Simulation summary

r²SCAN+SOC gives a Zn-on-Ag substitution in AgAl5Ga2 [C2/m] (sublattice concentration 1/4) a near-Fermi-level density of states (DOS, window half-width ≈ 0.4 eV) of 0.321 states/eV per atom. Experiment gives EuGe3Pt (I4mm) a saturation moment per atom of 1.3 μB (BaNiSn3-type tetragonal, single crystal, in a saturating field, 1.85 K, magnetisation). DFT-PBEsol gives EuGe3Pt [I4mm] a net spin moment of 1.35 μB/atom. DFT-r2SCAN gives the neutral Ga self-interstitial in Ga3Sb3Y10 [P-62m] (32-site supercell) a maximum host-atom displacement of 0.188 Å. DFT-PBEsol predicts that the (100) face of Cd5SeTe4 [Imm2] (9.1 Å slab) has an electron affinity of 3.95 eV. optPBE-vdW gives NbS6Sn2 [C2/m] a near-Fermi-level density of states (DOS, window half-width ≈ 0.4 eV) of 0.295 states/eV per atom. DFT-r2SCAN gives Co6CuAg [Pmm2] an average distance from Cu to its 12 nearest neighbors of 2.523 Å. r²SCAN+rVV10 predicts that NiC2N2Se2 [C2/m] has a formation energy of 0.19 eV atom⁻¹. PET-OMat-S (machine-learned potential) gives Cu2GaNi3 [P-3m1] a formation energy of -0.16 eV atom⁻¹. DFT-HSE06 gives a Si-on-Ga substitution (4-fold site) in AgCu4Ga3Y2 [C222] (sublattice concentration 1/9) (remark: doubtful: it includes the strain energy of another functional's geometry) an energy of substitution of 0.08 eV. r²SCAN+D3(BJ)-ATM gives the (100) surface of LaPdGe2Si [I4mm] (8.9 Å film) a calculated E_gap of 0.00 eV. DFT-r2SCAN gives La6PSb5 [C2/m] a unit-cell parameter a of 7.944 Å, a length of lattice vector b of 13.75 Å, a c-axis length of 7.936 Å, a mass per unit volume of 5.988 g/cm^3, a mean NN distance of 3.176 Å and a cell angle beta (conventional cell) of 109.5 deg. OFR2 gives PbRuSn [Ima2] a V/N of 20.3 A^3/atom. HSE12 gives the (100) face of strontium lanthanum gallate (SrLaGaO4) [I4mm] (9.6 Å slab) an ionisation energy of 5.57 eV. SOGGA gives Ag2CaIn [P6_3/mmc] (remark: doubtful: it includes the strain energy of another functional's geometry) a formation energy of -0.28 eV atom⁻¹. DFT-PBEsol gives CuMgP [P-62m] an elastic tensor component C33 of 197.9 GPa, an elastic tensor component C44 of 41.03 GPa, a Poisson's ratio from the Hill-averaged bulk and shear moduli of 0.282, a speed of sound (longitudinal, polycrystalline) of 6.195 km s⁻¹, a polycrystalline shear wave velocity of 3.416 km s⁻¹ and a Debye temperature from elastic constants of 466.2 K. DFT-r2SCAN predicts that the (100) face of Au2Pd5V [I4/mmm] (7.9 Å slab) has a calculated E_gap of 0.00 eV.